DFT-HSE06 run on orthorhombic Ge2N2O in Cmc21, orthorhombic, uniaxial strain ε = -0.75% along [100] finished: mean atomic volume = 13.8 Å3/atom [experiment: unstrained Ge2N2O (Cmc21): volume 13.68 Å³/atom (diffraction)]
DFT-PBEsol run on orthorhombic Mo2W2PdPt7 in Pmm2, orthorhombic, (001) biaxial strain, ε = -0.75% finished: mean atomic volume = 14.7 Å3/atom